At the PET-OMat-S (machine-learned potential) level, Al3Ni2Nb [P4/mmm] shows a stiffness matrix element C44 of 114.4 GPa, a Poisson's ratio from the Hill-averaged bulk and shear moduli of 0.276, a longitudinal sound velocity vl (polycrystalline) of 6.675 km/s, a S-wave velocity of the polycrystalline material of 3.711 km/s and an elastic Debye temperature θD of 515.5 K.
According to SevenNet-0 (machine-learned potential), HgCd2O3 [Imm2] has a bulk modulus B of 83 GPa.
According to HSE06+D3(BJ), an ultrathin sheet of Zr2HfS3Te3 [P1] (1 ML) has an ionization potential (IP) of 5.2 eV.
As measured, MgGeN2 (Pna21) has a band gap of 4.28 eV (film, optical transmittance). At the r2SCAN+rVV10 level, a Ta-for-Ge substitution (Ta_Ge) in orthorhombic MgGeN2 [Pna21] (on 1 of 8 sublattice sites) shows a calculated largest eigenvalue gap in the neighborhood of the Fermi level of 3.290 eV and a calculated occupied-unoccupied gap of 0.000 eV.
According to r2SCAN meta-GGA, a neutral missing F atom (v_F) (next to 1 Al) in H2PbAlO2F3 [P-1] (36 atoms per supercell, pure elements as reference) has a formation enthalpy of 6.2 eV.
At the rSCAN level, Au3Sc (001) [Pmmn] (14.9 Å thick film) (remark: doubtful: it includes the strain energy of another functional's geometry) shows a surface energy of 1.1 J/m2.
At the DFT-LDA level, ScPS4 [P-1] shows a directionally averaged hole effective mass (harmonic mean) of 1.344 m_0.
At the HSE06 hybrid DFT level, a (101) slab of Ir3Si (thickness ≈ 11 Å, Pt substituted for the outermost Ir) shows a density of electronic states g(E) within roughly 0.2 eV on either side of the Fermi level of 0.534 states/eV per atom.
According to optB88-vdW, an ultrathin sheet of PtSnHfSe6 [R3] (3-layer) has an E_vac − E_CBM of 5.0 eV.
According to DFT (PBEsol), the (11-20) surface of V2CoNi2Si4 [P3m1] (3.8 Å film) has a net spin moment of 0.5 μB/atom.
According to HSE06 hybrid DFT, a neutral Ca vacancy in SrCaGa4 [F-43m] (48-atom cell, from the pure elements) (remark: doubtful: it includes the strain energy of another functional's geometry) has a formation enthalpy of 1.4 eV.
According to HSE06 hybrid DFT, neutral interstitial Se (Se_i) in MnCuNaSe2 [Cm] (30 atoms per supercell, pure elements as reference) (remark: doubtful: it includes the strain energy of another functional's geometry) has a formation enthalpy of 3.5 eV.